Relaxed structures from a DFT study of Ni on Ta's site in LiTaO3 (R3c)

They can include metastable forms and reference structures, such as a clean host or a free molecule. Learned potentials proposed many of the starting structures, and made any amorphous part.

A periodic cell (Li16NiO48Ta15, charge +3), relaxed in DD-RSH-CAM with forces of up to 0.14 eV/Å left:
80
Lattice="5.1374 -8.8982 0 -5.1374 -8.8982 0 -5.1374 -2.9661 -9.201" pbc="T T T"
Li -5.098 -11.93 -9.154
Li -2.62 -16.33 -9.126
Li -2.595 -7.399 -9.115
Ta -5.171 -14.851 -8.51
Ta -7.699 -10.413 -8.487
Ta -2.565 -10.408 -8.459
Ta -5.161 -5.896 -8.453
O -4.37 -19.451 -7.657
O -1.503 -11.765 -7.539
O -4.188 -10.685 -7.462
O -7.168 -8.859 -7.473
O -4.112 -7.174 -7.458
O -4.514 -4.293 -7.541
O -4.133 -16.05 -7.417
O -6.73 -15.114 -7.426
O -1.601 -15.01 -7.423
O -4.623 -13.332 -7.448
O -6.809 -11.668 -7.396
O -1.96 -8.925 -7.442
Li -2.694 -13.382 -6.998
Li -5.133 -17.689 -6.948
Li -5.151 -8.909 -6.856
Li -2.568 -4.542 -6.919
Ni 0.032 -11.775 -6.677
Ta -2.616 -7.476 -6.151
Ta -2.531 -16.326 -6.149
Ta -5.175 -11.855 -6.148
Li -5.16 -14.868 -5.6
O -3.113 -14.718 -5.196
O -6.24 -13.162 -5.185
O -3.535 -12.162 -5.16
O 1.26 -11.917 -5.245
O -0.539 -10.709 -5.225
O -5.782 -10.348 -5.178
O -3.607 -8.748 -5.174
O -0.937 -7.758 -5.207
O -6.069 -7.66 -5.172
O -3.156 -5.91 -5.157
O -3.608 -17.555 -5.144
O -0.023 -11.883 -4.673
Li -2.643 -10.445 -4.494
Li 2.544 -10.31 -4.481
Li -5.013 -6.144 -4.395
Ta -5.167 -8.945 -3.837
Ta 0.059 -8.729 -3.76
Ta -2.472 -4.624 -3.755
Ta -2.852 -13.399 -3.721
O -1.647 -18.067 -2.877
O -1.585 -14.577 -2.948
O 0.933 -13.634 -2.936
O -2.025 -11.858 -2.938
O -4.137 -10.207 -2.869
O 1.003 -10.16 -2.899
O -1.598 -9.175 -2.936
O -4.573 -7.392 -2.884
O -2.031 -2.974 -2.924
O -4.348 -13.515 -2.713
O 0.668 -7.342 -2.741
O -1.607 -5.85 -2.722
Li -0.028 -11.886 -2.388
Li -2.658 -7.545 -2.281
Li -2.479 -16.337 -2.249
Li -0.101 -2.872 -2.209
Ta -0.02 -14.821 -1.563
Ta -2.567 -10.418 -1.573
Ta 2.517 -10.416 -1.565
Ta -0.029 -5.941 -1.389
O -1.096 -16.119 -0.66
O -0.659 -13.318 -0.582
O 1.54 -11.714 -0.576
O -0.944 -10.62 -0.594
O -3.151 -8.842 -0.647
O -3.568 -6.169 -0.554
O -0.954 -1.772 -0.635
O -3.58 -11.657 -0.548
O 1.952 -8.908 -0.545
O -1.001 -7.28 -0.469
O 1.597 -6.149 -0.474
O -0.659 -4.433 -0.457
Li -5.15 -8.895 -0.206

A periodic cell (Li16NiO48Ta15, charge +3), relaxed in DD-RSH-CAM with forces of up to 0.13 eV/Å left:
80
Lattice="5.1374 -8.8982 0 -5.1374 -8.8982 0 -5.1374 -2.9661 -9.201" pbc="T T T"
Li -5.045 -11.951 -9.179
Li -2.609 -16.303 -9.145
Li -2.594 -7.419 -9.124
Ta -7.593 -10.371 -8.552
Ta -5.179 -14.849 -8.515
Ta -5.163 -5.919 -8.457
Ta -2.563 -10.424 -8.448
O -4.527 -4.324 -7.579
O -4.281 -19.224 -7.494
O -4.632 -13.315 -7.459
O -1.555 -11.779 -7.546
O -4.205 -10.671 -7.476
O -1.967 -8.922 -7.454
O -7.12 -8.843 -7.493
O -4.12 -7.211 -7.475
O -4.132 -16.021 -7.405
O -6.739 -15.114 -7.433
O -1.611 -15.022 -7.448
O -6.832 -11.64 -7.389
Li -2.701 -13.392 -7.049
Li -2.585 -4.529 -6.958
Li -5.177 -17.571 -6.879
Li -5.142 -8.912 -6.838
Ni -0.017 -11.835 -6.617
Ta -2.527 -16.323 -6.152
Ta -5.174 -11.851 -6.155
Ta -2.64 -7.482 -6.164
Li -5.168 -14.864 -5.587
O -3.611 -17.571 -5.177
O -3.074 -14.707 -5.203
O -6.248 -13.156 -5.203
O -3.548 -12.152 -5.153
O 1.203 -12.018 -5.17
O -5.785 -10.345 -5.177
O -3.611 -8.756 -5.175
O -0.943 -7.771 -5.237
O -6.067 -7.654 -5.172
O -3.167 -5.925 -5.164
O -0.586 -10.741 -5.109
O -0.02 -11.869 -4.466
Li -2.621 -10.457 -4.487
Li 2.515 -10.342 -4.495
Li -4.989 -6.156 -4.385
Ta -5.174 -8.945 -3.842
Ta 0.033 -8.758 -3.785
Ta -2.495 -4.614 -3.775
Ta -2.822 -13.389 -3.727
O -1.644 -18.063 -2.873
O -1.589 -14.576 -2.911
O 0.939 -13.66 -2.913
O -2.043 -11.844 -2.906
O -4.139 -10.193 -2.853
O 1.012 -10.132 -2.891
O -1.613 -9.146 -2.906
O -4.579 -7.392 -2.887
O -2.044 -2.964 -2.937
O 0.661 -7.341 -2.801
O -1.599 -5.835 -2.753
O -4.338 -13.503 -2.747
Li -0.023 -11.884 -2.438
Li -2.673 -7.525 -2.325
Li 2.634 -7.464 -2.225
Li -0.106 -2.865 -2.22
Ta -2.575 -10.399 -1.554
Ta 2.511 -10.419 -1.575
Ta -0.013 -14.838 -1.55
Ta 0.008 -5.931 -1.451
O -0.958 -1.805 -0.658
O -1.027 -16.149 -0.597
O -0.646 -13.333 -0.564
O 1.531 -11.703 -0.577
O -0.955 -10.605 -0.582
O 1.961 -8.891 -0.573
O -3.19 -8.83 -0.591
O -3.524 -6.174 -0.582
O -3.577 -11.659 -0.548
O -0.944 -7.305 -0.509
O 1.627 -6.161 -0.529
O -0.649 -4.455 -0.487
Li -5.188 -9.011 -0.263

A periodic cell (Li16NiO48Ta15, charge +1), relaxed in DD-RSH-CAM with forces of up to 0.13 eV/Å left:
80
Lattice="5.1374 -8.8982 0 -5.1374 -8.8982 0 -5.1374 -2.9661 -9.201" pbc="T T T"
Li -5.121 -11.911 -9.172
Li -7.669 -7.41 -9.195
Li -2.582 -7.398 -9.151
Ta -5.148 -14.849 -8.478
Ta -7.744 -10.383 -8.456
Ta -2.559 -10.391 -8.472
Ta -5.129 -5.865 -8.478
O -4.585 -4.26 -7.574
O -4.245 -19.466 -7.542
O -4.112 -16.078 -7.473
O -6.775 -15.049 -7.517
O -1.614 -15.016 -7.532
O -4.565 -13.291 -7.512
O -1.548 -11.659 -7.491
O -4.194 -10.635 -7.502
O -7.093 -8.834 -7.516
O -1.99 -8.838 -7.534
O -4.125 -7.154 -7.49
O -6.752 -11.664 -7.443
Li -2.64 -13.339 -6.998
Li -2.623 -4.484 -6.986
Li -5.127 -8.883 -6.883
Li -0.035 -8.93 -6.869
Ni -0.029 -11.721 -6.473
Ta -2.509 -16.305 -6.199
Ta -5.157 -11.86 -6.183
Ta -2.573 -7.419 -6.192
O -0.564 -10.295 -5.375
O -3.531 -17.525 -5.178
O -2.993 -14.681 -5.235
O -6.234 -13.11 -5.189
O -3.489 -12.136 -5.215
O -5.733 -10.333 -5.207
O -3.564 -8.71 -5.212
O -6.035 -7.649 -5.227
O -0.936 -7.628 -5.241
O -3.162 -5.885 -5.19
O -0.28 -12.893 -5.144
O 0.966 -12.31 -5.105
Li -2.476 -10.432 -4.718
Li 0.023 -6.038 -4.6
Li -5.07 -6.032 -4.545
Li -2.463 -19.069 -4.423
Ta -0.022 -8.964 -3.974
Ta -5.101 -8.916 -3.869
Ta -2.708 -13.342 -3.782
Ta -2.533 -4.571 -3.8
O -1.631 -9.165 -2.967
O -2.036 -2.919 -2.994
O -1.622 -18.038 -2.937
O -1.547 -14.592 -2.938
O -4.264 -13.563 -2.887
O 0.964 -13.611 -2.858
O -1.95 -11.827 -2.931
O -4.132 -10.202 -2.885
O 1.019 -10.178 -2.942
O -4.525 -7.374 -2.907
O 0.559 -7.365 -2.939
O -1.583 -5.792 -2.839
Li -2.585 -16.343 -2.351
Li 0.005 -11.877 -2.348
Li -2.597 -7.501 -2.261
Li -0.07 -2.937 -2.212
Ta -0.009 -14.836 -1.558
Ta -2.544 -10.38 -1.591
Ta 2.534 -10.388 -1.59
Ta 0.002 -6.017 -1.503
O -0.949 -1.749 -0.676
O -1.03 -16.14 -0.623
O -0.622 -13.317 -0.588
O 1.552 -11.678 -0.612
O -3.566 -11.642 -0.589
O -0.93 -10.612 -0.62
O 1.956 -8.874 -0.6
O -3.14 -8.834 -0.634
O -3.524 -6.168 -0.585
O 1.645 -6.172 -0.61
O -0.577 -4.425 -0.604
O -0.996 -7.263 -0.543
Li 0.003 -0.014 -0.001

A periodic cell (Li16NiO48Ta15, charge +1, net moment 4 μB), relaxed in DD-RSH-CAM with forces of up to 0.26 eV/Å left:
80
Lattice="5.1374 -8.8982 0 -5.1374 -8.8982 0 -5.1374 -2.9661 -9.201" pbc="T T T"
Li -5.123 -11.933 -9.185
Li -2.579 -7.4 -9.143
Ta -5.146 -14.853 -8.479
Ta -7.71 -10.369 -8.464
Ta -2.598 -10.383 -8.477
Ta -5.118 -5.873 -8.487
O -4.212 -19.39 -7.56
O -4.56 -4.312 -7.644
O -4.103 -16.069 -7.473
O -6.78 -15.06 -7.527
O -1.616 -15.025 -7.534
O -4.583 -13.286 -7.517
O -1.676 -11.721 -7.515
O -4.23 -10.615 -7.51
O -1.98 -8.863 -7.513
O -7.066 -8.832 -7.514
O -4.116 -7.175 -7.5
O -6.767 -11.674 -7.435
Li -7.749 -13.397 -7.099
Li -2.676 -13.373 -7.028
Li -5.121 -8.877 -6.877
Li -0.009 -8.845 -6.84
Ni -0.124 -11.571 -6.552
Ta -2.494 -16.298 -6.199
Ta -5.163 -11.864 -6.176
Ta -2.575 -7.416 -6.187
O -0.612 -10.223 -5.287
O -3.54 -17.505 -5.184
O -2.978 -14.666 -5.237
O -6.23 -13.111 -5.177
O -3.503 -12.129 -5.208
O -5.747 -10.329 -5.208
O -3.565 -8.71 -5.203
O -6.028 -7.643 -5.218
O -0.938 -7.586 -5.232
O -3.168 -5.886 -5.182
O -0.082 -12.945 -5.125
O 1.05 -12.349 -5.082
Li -2.492 -10.413 -4.677
Li 0.029 -6.065 -4.574
Li -2.47 -19.026 -4.426
Li -5.034 -6.1 -4.432
Ta -0.046 -8.945 -3.957
Ta -5.105 -8.929 -3.873
Ta -2.742 -13.349 -3.77
Ta -2.513 -4.587 -3.777
O -1.927 -11.823 -2.982
O 1.02 -10.183 -2.958
O -2.036 -2.93 -2.985
O -1.626 -18.04 -2.944
O -1.558 -14.579 -2.924
O -4.297 -13.542 -2.878
O -4.126 -10.207 -2.893
O -1.631 -9.128 -2.919
O -4.543 -7.376 -2.91
O 0.588 -7.326 -2.946
O 0.974 -13.623 -2.842
O -1.585 -5.836 -2.827
Li 2.546 -7.448 -2.356
Li 0.006 -11.885 -2.301
Li -2.617 -7.507 -2.241
Li -0.078 -2.934 -2.19
Ta -2.545 -10.383 -1.595
Ta 2.529 -10.381 -1.594
Ta -0.01 -14.85 -1.539
Ta -0.002 -6.021 -1.502
O -0.955 -1.76 -0.699
O -1.022 -16.151 -0.604
O -0.619 -13.324 -0.58
O -3.565 -11.677 -0.634
O 1.542 -11.67 -0.613
O -0.933 -10.63 -0.627
O -3.139 -8.851 -0.627
O 1.932 -8.856 -0.636
O -3.499 -6.174 -0.609
O 1.653 -6.15 -0.609
O -0.604 -4.441 -0.62
O -0.979 -7.29 -0.538
Li -5.122 -8.956 -0.074
Li -2.525 -4.432 -0.002

A periodic cell (Li16NiO48Ta15, net moment 1 μB), relaxed in DD-RSH-CAM with forces of up to 0.17 eV/Å left:
80
Lattice="5.1374 -8.8982 0 -5.1374 -8.8982 0 -5.1374 -2.9661 -9.201" pbc="T T T"
Li -7.688 -16.305 -9.196
Li -5.132 -11.841 -9.195
Li -7.676 -7.377 -9.191
Li 0.016 -11.846 -9.042
Ta -5.132 -14.807 -8.496
Ta -7.751 -10.35 -8.455
Ta -5.09 -5.865 -8.451
Ta -2.539 -10.406 -8.446
O -4.21 -19.387 -7.585
O -1.61 -11.714 -7.571
O -4.427 -4.403 -7.577
O -4.088 -16.06 -7.515
O -6.742 -15.071 -7.526
O -1.591 -14.997 -7.489
O -4.548 -13.263 -7.529
O -6.736 -11.642 -7.47
O -4.207 -10.592 -7.51
O -1.916 -8.869 -7.48
O -7.076 -8.799 -7.518
O -4.092 -7.217 -7.51
Li -5.066 -17.752 -6.962
Li -2.619 -13.306 -7.019
Li -2.59 -4.48 -6.952
Li -5.13 -8.877 -6.917
Ni 0.004 -11.839 -6.358
Ta -2.528 -16.287 -6.198
Ta -5.15 -11.824 -6.194
Ta -2.562 -7.418 -6.191
O -3.587 -17.538 -5.222
O -3.109 -14.717 -5.222
O -6.189 -13.11 -5.208
O -3.534 -12.096 -5.205
O -5.741 -10.3 -5.217
O -3.572 -8.69 -5.21
O -0.92 -7.674 -5.211
O -6.057 -7.615 -5.212
O -3.119 -5.865 -5.223
O -0.903 -13.224 -5.126
O -0.734 -10.337 -5.137
O -3.456 -3.053 -5.144
Li -2.569 -19.164 -4.558
Li -2.633 -10.415 -4.568
Li -5.047 -5.943 -4.56
Li -0.005 -5.912 -4.559
Ta -5.131 -8.874 -3.892
Ta -2.631 -13.338 -3.837
Ta 0.033 -8.799 -3.829
Ta -2.509 -4.476 -3.829
O 0.937 -13.536 -2.977
O -1.927 -11.777 -2.976
O 1.028 -10.186 -2.972
O -1.617 -18.02 -2.932
O -1.593 -14.594 -2.853
O -4.231 -13.537 -2.899
O -4.092 -10.15 -2.929
O -1.578 -9.061 -2.854
O -4.532 -7.326 -2.938
O 0.67 -7.311 -2.898
O -1.532 -5.769 -2.897
O -1.925 -2.941 -2.862
Li 0.007 -11.842 -2.289
Li -2.57 -7.406 -2.223
Li 2.593 -7.389 -2.212
Li 0.003 -2.935 -2.215
Ta 0.002 -14.815 -1.582
Ta 2.595 -10.363 -1.58
Ta -2.557 -10.346 -1.586
Ta 0.015 -5.907 -1.493
O -3.571 -11.66 -0.656
O 1.961 -8.817 -0.658
O -3.481 -6.126 -0.661
O -1.002 -16.086 -0.618
O -0.579 -13.271 -0.626
O 1.567 -11.631 -0.614
O -0.934 -10.595 -0.622
O -3.155 -8.827 -0.62
O -0.98 -7.214 -0.589
O 1.648 -6.112 -0.591
O -0.618 -4.383 -0.599
O -0.932 -1.689 -0.616

A periodic cell (Li16NiO48Ta15, charge -1), relaxed in DD-RSH-CAM with forces of up to 0.15 eV/Å left:
80
Lattice="5.1374 -8.8982 0 -5.1374 -8.8982 0 -5.1374 -2.9661 -9.201" pbc="T T T"
Li -5.133 -11.834 -9.167
Li -7.68 -7.433 -9.165
Li -2.593 -7.422 -9.164
Li 0 -11.856 -9.073
Ta -5.14 -14.828 -8.488
Ta -7.765 -10.409 -8.457
Ta -2.522 -10.416 -8.457
Ta -5.134 -5.864 -8.451
O -4.134 -16.114 -7.478
O -6.757 -15.055 -7.481
O -1.615 -15.058 -7.501
O -4.526 -13.309 -7.484
O -6.699 -11.66 -7.496
O -4.175 -10.626 -7.503
O -7.117 -8.858 -7.509
O -1.962 -8.862 -7.503
O -4.121 -7.196 -7.502
O -4.201 -19.591 -7.42
O -1.483 -11.63 -7.414
O -4.592 -4.358 -7.415
Li -5.138 -8.903 -6.879
Li -2.474 -13.307 -6.836
Li -0.014 -8.992 -6.843
Li -2.647 -4.39 -6.834
Ta -2.561 -16.32 -6.189
Ta -5.141 -11.861 -6.189
Ni 0.001 -11.861 -6.249
Ta -2.574 -7.419 -6.19
O -3.566 -17.592 -5.197
O -3.145 -14.764 -5.222
O -6.184 -13.138 -5.217
O -0.954 -13.031 -5.176
O -3.528 -12.082 -5.199
O -0.541 -10.446 -5.181
O -5.749 -10.333 -5.215
O -3.579 -8.713 -5.212
O -0.945 -7.68 -5.216
O -6.077 -7.64 -5.208
O -3.179 -5.903 -5.203
O -3.647 -3.198 -5.171
Li -2.521 -10.409 -4.767
Li -2.603 -19.293 -4.665
Li -5.135 -5.884 -4.687
Li 0.016 -5.932 -4.565
Ta -2.546 -13.327 -3.912
Ta -0.001 -8.924 -3.91
Ta -2.6 -4.437 -3.91
Ta -5.136 -8.899 -3.845
Li 0.005 -11.86 -3.602
O -1.623 -18.026 -2.893
O -1.552 -14.624 -2.911
O -4.167 -13.582 -2.912
O 0.934 -13.59 -2.91
O -1.963 -11.807 -2.906
O -4.133 -10.181 -2.876
O 1.027 -10.186 -2.908
O -1.613 -9.129 -2.905
O -4.526 -7.375 -2.891
O 0.597 -7.385 -2.917
O -1.567 -5.709 -2.904
O -1.97 -2.921 -2.917
Li -2.575 -7.411 -2.27
Li 2.566 -7.42 -2.283
Li 0.008 -2.965 -2.259
Ta -0.02 -14.789 -1.573
Ta -2.521 -10.388 -1.579
Ta 2.541 -10.421 -1.573
Ta 0 -5.931 -1.563
O -1.018 -16.122 -0.602
O -3.568 -11.635 -0.568
O 1.977 -8.88 -0.575
O -3.171 -8.842 -0.605
O -1.033 -7.196 -0.587
O -3.55 -6.16 -0.566
O 1.617 -6.188 -0.588
O -0.577 -4.39 -0.602
O -0.943 -1.712 -0.597
O -0.644 -13.338 -0.536
O 1.6 -11.682 -0.536
O -0.959 -10.566 -0.532

A periodic cell (Li16NiO48Ta15, charge -1, net moment 4 μB), relaxed in DD-RSH-CAM with forces of up to 0.20 eV/Å left:
80
Lattice="5.1374 -8.8982 0 -5.1374 -8.8982 0 -5.1374 -2.9661 -9.201" pbc="T T T"
Li -5.131 -11.862 -9.16
Li -7.672 -7.413 -9.183
Li -2.601 -7.449 -9.161
Li -0.001 -11.873 -9.103
Ta -5.155 -14.842 -8.496
Ta -7.757 -10.388 -8.461
Ta -2.533 -10.414 -8.458
Ta -5.112 -5.879 -8.47
O -4.2 -19.472 -7.499
O -4.112 -16.084 -7.477
O -6.76 -15.061 -7.492
O -1.599 -15.02 -7.49
O -4.55 -13.29 -7.511
O -1.548 -11.67 -7.475
O -6.721 -11.649 -7.469
O -4.189 -10.623 -7.499
O -1.954 -8.862 -7.505
O -7.094 -8.832 -7.524
O -4.112 -7.218 -7.51
O -4.51 -4.382 -7.522
Li -2.634 -13.314 -7.01
Li -5.125 -8.902 -6.879
Li -0.008 -8.949 -6.849
Li -2.639 -4.417 -6.84
Ni 0.056 -11.829 -6.298
Ta -2.541 -16.313 -6.198
Ta -5.14 -11.867 -6.187
Ta -2.578 -7.423 -6.191
O -3.559 -17.552 -5.195
O -3.094 -14.731 -5.219
O -6.153 -13.151 -5.197
O -3.493 -12.115 -5.226
O -5.743 -10.342 -5.203
O -3.57 -8.719 -5.207
O -6.059 -7.652 -5.218
O -0.939 -7.649 -5.221
O -3.166 -5.905 -5.206
O -0.857 -13.216 -5.145
O -0.546 -10.374 -5.103
O -3.575 -3.201 -5.106
Li -2.5 -10.433 -4.711
Li 2.526 -10.388 -4.625
Li -5.058 -6.029 -4.562
Li -0.056 -5.976 -4.537
Ta -5.142 -8.919 -3.854
Ta -0.027 -8.914 -3.926
Ta -2.596 -4.416 -3.906
Ta -2.66 -13.357 -3.825
Li 0.087 -11.744 -3.451
O -1.934 -11.806 -2.976
O -1.615 -18.027 -2.894
O -1.615 -14.618 -2.856
O 0.899 -13.59 -2.936
O -4.24 -13.525 -2.885
O -4.126 -10.187 -2.883
O 1.045 -10.151 -2.903
O -1.616 -9.104 -2.876
O -4.547 -7.358 -2.926
O 0.594 -7.326 -2.934
O -1.581 -5.732 -2.889
O -1.961 -2.931 -2.877
Li -2.596 -7.402 -2.283
Li 2.528 -7.434 -2.253
Li -0.037 -2.94 -2.199
Ta -0.021 -14.798 -1.574
Ta -2.528 -10.379 -1.585
Ta 2.544 -10.411 -1.568
Ta -0.039 -5.965 -1.549
O -1.015 -16.122 -0.607
O -3.561 -11.67 -0.62
O -0.957 -10.583 -0.553
O -3.167 -8.858 -0.604
O 1.964 -8.866 -0.594
O -1.022 -7.241 -0.582
O -3.526 -6.158 -0.616
O 1.606 -6.181 -0.6
O -0.605 -4.406 -0.592
O -0.932 -1.718 -0.616
O -0.636 -13.34 -0.534
O 1.595 -11.671 -0.536

A periodic cell (Li16NiO48Ta15, charge -2, net moment 1 μB), relaxed in DD-RSH-CAM:
80
Lattice="5.1374 -8.8982 0 -5.1374 -8.8982 0 -5.1374 -2.9661 -9.201" pbc="T T T"
Li -5.141 -11.824 -9.171
Li -7.657 -7.431 -9.172
Li -2.597 -7.445 -9.169
Li 0.007 -11.902 -9.041
Ta -5.139 -14.831 -8.483
Ta -7.762 -10.403 -8.463
Ta -2.52 -10.418 -8.458
Ta -5.115 -5.912 -8.485
O -4.497 -4.458 -7.555
O -4.135 -16.115 -7.476
O -6.759 -15.058 -7.487
O -1.609 -15.071 -7.504
O -4.523 -13.313 -7.481
O -6.693 -11.658 -7.498
O -1.507 -11.655 -7.461
O -4.178 -10.624 -7.504
O -7.111 -8.857 -7.506
O -1.946 -8.874 -7.487
O -4.11 -7.253 -7.521
O -4.184 -19.56 -7.45
Li -5.136 -8.904 -6.888
Li -2.66 -4.389 -6.858
Li -2.448 -13.32 -6.837
Li -0.013 -9.012 -6.802
Ni 0.005 -11.873 -6.263
Ta -2.567 -16.313 -6.188
Ta -5.138 -11.863 -6.186
Ta -2.57 -7.413 -6.186
O -3.568 -17.578 -5.192
O -3.151 -14.762 -5.221
O -6.172 -13.141 -5.216
O -3.53 -12.071 -5.196
O -5.753 -10.332 -5.215
O -3.576 -8.706 -5.204
O -6.077 -7.636 -5.204
O -0.953 -7.612 -5.193
O -3.199 -5.898 -5.216
O -0.986 -13.064 -5.142
O -0.606 -10.3 -5.074
O -3.612 -3.208 -5.135
Li -0.003 -14.778 -4.684
Li -2.538 -10.391 -4.692
Li 2.517 -10.387 -4.66
Li 0.014 -5.919 -4.526
Ta -2.534 -13.326 -3.914
Ta -0.044 -8.926 -3.907
Ta -2.604 -4.426 -3.916
Ta -5.14 -8.894 -3.849
Li -0.002 -11.832 -3.64
O -1.619 -18.017 -2.89
O -1.561 -14.626 -2.889
O -4.173 -13.565 -2.921
O 0.932 -13.593 -2.909
O -1.955 -11.787 -2.922
O -4.131 -10.176 -2.887
O 1.027 -10.166 -2.896
O -4.526 -7.375 -2.889
O 0.619 -7.339 -2.91
O -1.568 -5.718 -2.917
O -1.968 -2.92 -2.91
O -1.625 -9.079 -2.833
Li 2.546 -7.411 -2.271
Li 0.008 -2.984 -2.26
Li -2.568 -7.39 -2.249
Ta -0.02 -14.792 -1.573
Ta -2.526 -10.389 -1.576
Ta 2.538 -10.418 -1.576
Ta 0.01 -5.952 -1.595
O -1.009 -16.123 -0.599
O -3.56 -11.69 -0.63
O -3.186 -8.862 -0.587
O 1.97 -8.878 -0.58
O -1.028 -7.206 -0.598
O -3.536 -6.157 -0.584
O 1.625 -6.184 -0.592
O -0.603 -4.413 -0.638
O -0.949 -1.731 -0.618
O -0.639 -13.341 -0.532
O 1.595 -11.681 -0.534
O -0.965 -10.571 -0.521

A periodic cell (Li16NiO48Ta15, charge -2, net moment 3 μB), relaxed in DD-RSH-CAM with forces of up to 0.15 eV/Å left:
80
Lattice="5.1374 -8.8982 0 -5.1374 -8.8982 0 -5.1374 -2.9661 -9.201" pbc="T T T"
Li -5.148 -11.823 -9.169
Li -7.653 -7.425 -9.175
Li -2.599 -7.438 -9.169
Li 0.008 -11.883 -9.045
Ta -5.14 -14.829 -8.486
Ta -7.752 -10.388 -8.472
Ta -2.542 -10.411 -8.47
Ta -5.122 -5.895 -8.467
O -4.188 -19.513 -7.497
O -4.127 -16.107 -7.481
O -6.758 -15.06 -7.487
O -1.608 -15.057 -7.495
O -4.532 -13.306 -7.488
O -6.702 -11.656 -7.495
O -1.552 -11.661 -7.499
O -4.197 -10.616 -7.51
O -1.957 -8.868 -7.492
O -7.099 -8.841 -7.516
O -4.116 -7.227 -7.51
O -4.534 -4.405 -7.496
Li -5.135 -8.897 -6.884
Li -2.466 -13.317 -6.825
Li -0.016 -9.005 -6.828
Li -2.663 -4.39 -6.846
Ni 0.001 -11.863 -6.258
Ta -2.566 -16.318 -6.186
Ta -5.142 -11.863 -6.187
Ta -2.569 -7.414 -6.183
O -3.569 -17.595 -5.206
O -3.167 -14.779 -5.215
O -6.161 -13.149 -5.21
O -3.53 -12.079 -5.201
O -5.751 -10.332 -5.212
O -3.573 -8.711 -5.203
O -6.078 -7.637 -5.203
O -0.945 -7.64 -5.2
O -3.186 -5.903 -5.208
O -1.007 -13.104 -5.121
O -0.579 -10.359 -5.116
O -3.57 -3.212 -5.107
Li 0.002 -14.781 -4.665
Li -2.528 -10.411 -4.693
Li 2.527 -10.399 -4.646
Li 0.004 -5.936 -4.516
Ta -2.529 -13.34 -3.913
Ta -0.024 -8.933 -3.909
Ta -2.595 -4.413 -3.911
Ta -5.139 -8.898 -3.85
Li 0.002 -11.861 -3.625
O -1.617 -18.023 -2.891
O -1.572 -14.633 -2.873
O -4.191 -13.569 -2.918
O 0.935 -13.601 -2.911
O -1.962 -11.79 -2.923
O -4.128 -10.179 -2.885
O 1.033 -10.18 -2.91
O -1.617 -9.093 -2.862
O -4.527 -7.38 -2.891
O 0.617 -7.363 -2.921
O -1.556 -5.733 -2.914
O -1.95 -2.929 -2.88
Li -2.562 -7.395 -2.261
Li 2.541 -7.417 -2.272
Li 0.018 -2.988 -2.239
Ta -0.018 -14.791 -1.575
Ta -2.524 -10.389 -1.577
Ta 2.542 -10.413 -1.573
Ta 0.004 -5.934 -1.601
O -1.014 -16.115 -0.604
O -3.564 -11.666 -0.602
O -3.179 -8.856 -0.601
O 1.953 -8.866 -0.607
O -1.021 -7.209 -0.614
O -3.523 -6.15 -0.601
O 1.621 -6.169 -0.607
O -0.591 -4.395 -0.611
O -0.946 -1.713 -0.6
O -0.636 -13.337 -0.532
O 1.598 -11.674 -0.532
O -0.962 -10.569 -0.529

A periodic cell (Li16NiO48Ta15, charge -3, net moment 2 μB), relaxed in DD-RSH-CAM:
80
Lattice="5.1374 -8.8982 0 -5.1374 -8.8982 0 -5.1374 -2.9661 -9.201" pbc="T T T"
Li -5.154 -11.809 -9.185
Li -2.605 -7.456 -9.181
Li -7.645 -7.424 -9.178
Li -0.001 -11.858 -8.988
Ta -5.141 -14.828 -8.481
Ta -7.744 -10.379 -8.475
Ta -2.555 -10.412 -8.472
Ta -5.116 -5.897 -8.473
O -4.188 -19.448 -7.564
O -1.609 -11.693 -7.561
O -4.475 -4.44 -7.562
O -4.127 -16.111 -7.481
O -6.757 -15.06 -7.482
O -1.608 -15.055 -7.485
O -4.529 -13.305 -7.488
O -6.705 -11.654 -7.482
O -4.218 -10.608 -7.514
O -1.96 -8.869 -7.489
O -7.082 -8.83 -7.518
O -4.113 -7.244 -7.514
Li -5.139 -8.897 -6.901
Li -2.432 -13.3 -6.821
Li -0.026 -9.031 -6.823
Li -2.677 -4.354 -6.815
Ni 0.002 -11.861 -6.282
Ta -2.573 -16.31 -6.181
Ta -5.138 -11.872 -6.181
Ta -2.566 -7.41 -6.18
O -3.565 -17.602 -5.206
O -3.195 -14.794 -5.203
O -6.135 -13.162 -5.199
O -3.521 -12.075 -5.205
O -5.751 -10.335 -5.204
O -3.577 -8.71 -5.2
O -6.08 -7.637 -5.197
O -0.946 -7.629 -5.197
O -3.188 -5.901 -5.21
O -1.033 -13.173 -5.078
O -0.618 -10.314 -5.075
O -3.486 -3.201 -5.075
Li -2.533 -10.408 -4.686
Li -5.129 -5.886 -4.655
Li 2.533 -10.392 -4.649
Li 0.002 -5.929 -4.495
Ta -2.513 -13.35 -3.911
Ta -0.032 -8.942 -3.91
Ta -2.595 -4.395 -3.907
Ta -5.14 -8.897 -3.849
Li 0 -11.858 -3.702
O -1.619 -18.027 -2.893
O -4.215 -13.568 -2.921
O 0.925 -13.599 -2.915
O -1.97 -11.792 -2.916
O -4.129 -10.177 -2.885
O 1.044 -10.192 -2.913
O -4.53 -7.375 -2.895
O 0.63 -7.358 -2.922
O -1.553 -5.76 -2.921
O -1.589 -14.646 -2.837
O -1.616 -9.09 -2.834
O -1.926 -2.943 -2.84
Li -2.545 -7.375 -2.246
Li 2.524 -7.409 -2.246
Li 0.022 -3 -2.245
Ta -0.015 -14.796 -1.569
Ta -2.529 -10.386 -1.573
Ta 2.543 -10.411 -1.569
Ta 0 -5.931 -1.623
O -1.009 -16.115 -0.601
O -3.569 -11.693 -0.63
O -3.175 -8.857 -0.602
O 1.932 -8.853 -0.633
O -1.015 -7.219 -0.621
O 1.624 -6.164 -0.62
O -3.499 -6.135 -0.629
O -0.608 -4.405 -0.622
O -0.951 -1.712 -0.596
O -0.632 -13.336 -0.527
O 1.595 -11.672 -0.525
O -0.964 -10.575 -0.522
